Calculated properties

Co2KAs2 (I4/mmm); HSE06; volume 18.9 A^3/atom
Hf3SnSe8 (P2); MACE-MPA-0 (machine-learned potential); volume 25.6 A^3/atom
ScWN3 (R3c); MVS; electron effective mass 0.61 m_0
CaIrO3-type MgGeO3; PET-OMat-S (machine-learned potential); volume 9.5 A^3/atom; vs experiment: MgGeO3 (C2/c): volume 10.88 Å³/atom (293 K, diffraction)
InBa2PO6 (Fm-3m), biaxial ε_∥ = +2.25%, (001) plane; PBEsol (remark: without LO-TO splitting); highest-frequency Γ mode without LO–TO splitting 717 1/cm
MoVSSe3 (P3m1); r2SCAN+D3(BJ); volume 19.7 A^3/atom
PtRbF6 (R-3m); OFR2 (remark: doubtful: the cell's symmetry or starting geometry may have kept it from a lower structure); electronic DOS in a window of about ±0.2 eV centered on the Fermi energy 1.472 states/eV per atom
La2CuSi (Pmm2); r2SCAN; electronic DOS in a window of about ±0.2 eV centered on the Fermi energy 0.669 states/eV per atom; mean Fermi speed 2.607 10⁵ m/s; polarization-averaged intraband plasma energy 2.429 eV; (ρλ)_avg over directions 26.42 10⁻¹⁶ Ω m²
Al2Ni (Fm-3m); HISS; volume 14.8 A^3/atom
Al4GeSb2Te (I-42m); PBEsol; harmonic mean of the directional hole effective masses 0.185 m_0; G_Hill 28.72 GPa; E_Hill 73.08 GPa; elastic constant C11 79.56 GPa; elastic constant C12 40.52 GPa; elastic constant C13 40.16 GPa
Rb3SO4F (P-43m); LDA; calculated E_g 4.30 eV
HfK2H6 (P-62m); BLYP; E_f -0.37 eV per atom
ZrMo2S3Te3 (P3m1); r2SCAN+rVV10; electronic DOS in a window of about ±0.2 eV centered on the Fermi energy 0.375 states/eV per atom; G_Hill 25.06 GPa; E_Hill 62.09 GPa; elastic constant C11 118.3 GPa; elastic constant C12 21.52 GPa; elastic constant C13 19.42 GPa
Na2SiTeO6 (R3); r2SCAN; ε(0) 7.3
CoSi2 (I4/mcm), at 4.5 GPa; GFN1-xTB (tight binding); lowest zone-centre optic mode frequency (negative when imaginary) 86.45 1/cm
Al2Sr3As4 (C2/m); HSE06; E_f -1.05 eV per atom